DFT results

compound  symmetry  case  measured  functional  remark  result
tetragonal Al4Ru5Ta  P4/mmm, #123  -  -  SG4  -  density of states within about 0.4 eV of the Fermi energy 0.560 states/eV per atom
Cu5Pt3Ni6  Cm  -  -  DFT (PBEsol)  -  ρ 12.57 g/cm3; mean NN distance 2.469 Å; cell length a 24.82 Å; unit cell dimension b 2.618 Å; c-axis lattice parameter 5.133 Å; ∠(a, c) of the conventional cell 95.91 degrees
hexagonal Pt2YbB  P6222, #180  (11-20) surface plane, 8.9 Å film  -  DFT (r2SCAN)  -  mean NN distance 2.245 Å; separation of the film's two opposite outermost atomic planes 8.199 Å; shortest interatomic distance 1.939 Å
monoclinic iron(II) diphosphate (Fe2P2O7)  P21/c, #14  -  -  DFT (r2SCAN)  -  largest local magnetic moment (spin contribution) 3.514 Bohr magnetons
double perovskite MoYBa2O6  -  (110) surface plane, 8.8 Å film  -  hybrid DFT (HSE06)  -  theoretical band-gap energy 0.00 eV
SrZrO3  Pmc21  -  -  HSE06+BSE  -  spectral reflectance at 589 nm 13.98 %; refractive index at a wavelength of 589 nm 2.194
L12 Rh3Ta  Pm-3m, #221  substitutional lead impurity at the rhodium site, 1 in 24  -  hybrid DFT (HSE06)  -  density of states within about 0.4 eV of the Fermi energy 0.371 states/eV per atom
Cu2Au3  -  thin (001)-oriented layer, about 13 Å thick ({111} on the underlying tetragonal axes), with Zn for the outermost Au  -  HISS+SOC  -  density of states within about 0.2 eV of the Fermi energy 0.214 states/eV per atom
monoclinic Nb2Mg2O7  C2/m, #12  (110) surface plane, 15.5 Å film  -  HSEsol  -  theoretical band-gap energy 4.62 eV
tetragonal PtCoW2  I4/mmm, #139  -  -  EV93  -  density of states within about 0.2 eV of the Fermi energy 0.754 states/eV per atom; ⟨v_F⟩ 4.439 10⁵ m/s
ScPd2Ga  Fm-3m  (110) surface, 6.7 Å film  -  PBEsol+DMFT  -  max. long-lived d moment (PM state) 0.009 Bohr magnetons; largest instantaneous d-shell magnetic moment 0.737 Bohr magnetons; quasiparticle mass enhancement factor m*/m_b 1.007
tetragonal Ti2ZrHfAs2  I4mm, #107  neutral antisite titanium on the zirconium sublattice, 30-atom cell  -  DFT (r2SCAN)  -  density of states within about 0.4 eV of the Fermi energy 0.547 states/eV per atom
orthorhombic Ni3Y2B6  Cmmm, #65  (010) surface plane, 8.6 Å film  -  MS-PBEl  -  density of states within about 0.2 eV of the Fermi energy 0.530 states/eV per atom
monoclinic dilithium cuprate (Li2CuO2)  C2/m, #12  substitutional sulfur impurity at the oxygen site, 1 in 12  -  r2SCAN+D4  -  theoretical width of the largest electronic gap close to E_F 1.217 eV; theoretical energy gap between occupied and unoccupied states 0.345 eV
theta-aluminium oxide  C2/m, #12  (100) surface plane, 11.5 Å film  Al2O3 (phase not stated): mean surface energy 0.905 J/m² (face)  rigid-ion Morse (force field)  -  E_surf 1.72 J/m²
trigonal Al2NiTi  P3m1, #156  substitutional platinum impurity at the nickel site, 1 in 9  -  DFT (r2SCAN)  -  cell length a 2.808 Å; c-axis lattice parameter 8.518 Å; average of the 12 shortest interatomic distances from the doping site 2.725 Å; change in average atomic volume 0.951 %
monoclinic Lu2S3O  Cm, #8  -  -  DFT (r2SCAN)  -  V/N 19.8 Å³/atom
rhombohedral Ba9K9Sb8Te  R3m, #160  far pair  -  PET-OMAD-S (machine-learned potential)  -  E(pair) − E(isolated defects) 0.206 eV
chalcopyrite AISe  -  substitutional chromium impurity at the indium site, 1 in 8  -  hybrid DFT (HSE06)  -  theoretical energy gap between occupied and unoccupied states 0.000 eV; total spin magnetic moment of the cell 3 Bohr magnetons; largest local magnetic moment (spin contribution) 3.356 Bohr magnetons
trigermanium tetranitride (Ge3N4)  -  thin (0001)-oriented layer, about 8 Å thick, with Sb for the outermost N  -  MS2  -  E_vac − E_CBM 4.44 eV
Sc4ZrNi5  P4/mmm  (110) surface, 6.6 Å film  -  DFT (r2SCAN)  -  electron work function 3.60 eV
Ag6Al5  Cm  neutral Al vacancy (next to 4 Ag and 8 Al), 33-atom cell  -  DFT (r2SCAN)  -  average outward displacement of the defect's nearest neighbors -0.027 Å; maximum change in position of a host atom 0.097 Å
monoclinic In2Ag2Te3Se  C2, #5  -  -  DFT (PBEsol)  -  V/N 31.5 Å³/atom
Mg6ZnGa  Amm2  In substituting for Ga, 1 in 8  -  BLYP  doubtful: it includes the strain energy of another functional's geometry  ΔE_sub 0.17 eV
double perovskite MoLa2LiO6  -  neutral missing lanthanum atom, 40-atom cell, from the pure elements  -  DFT (PBEsol)  -  formation energy 4.66 eV
cubic AlY3  Pm-3m, #221  (111) surface plane, 5.4 Å film  -  r2SCAN+rVV10  doubtful: it includes the strain energy of another functional's geometry  E_surf 1.16 J/m²
tetragonal Ga4Co3Mn  P4/mmm, #123  (110) surface plane, 9.9 Å film  -  DFT (r2SCAN)  -  E_surf 1.41 J/m²
Sc4RhPd2Ga  R-3m  (10-10) surface, 5.3 Å film  -  hybrid DFT (HSE06)  -  density of states within about 0.2 eV of the Fermi energy 0.530 states/eV per atom
tetragonal lanthanum orthovanadate (LaVO4)  I41/a, #88  -  LaVO4 (monoclinic monazite, P21/c): band gap 3.5 eV (powder)  HISS+SOC  -  theoretical band-gap energy 5.51 eV
La4Ca3  -  thin (101)-oriented layer, about 11 Å thick ({771} on the underlying cubic axes), with Ba for the outermost Ca  -  SG4  -  electron work function 2.58 eV
monoclinic WTi7C6N2  Pm, #6  substitutional molybdenum impurity at the titanium site (site 1 of 7), 1 in 14  -  DFT (r2SCAN)  -  density of states within about 0.4 eV of the Fermi energy 0.325 states/eV per atom
rhombohedral Zn2CuBa  R3m, #160  (11-20) surface plane, 6.5 Å film  -  DFT (r2SCAN)  -  mean NN distance 2.626 Å; separation of the film's two opposite outermost atomic planes 5.639 Å; shortest interatomic distance 2.419 Å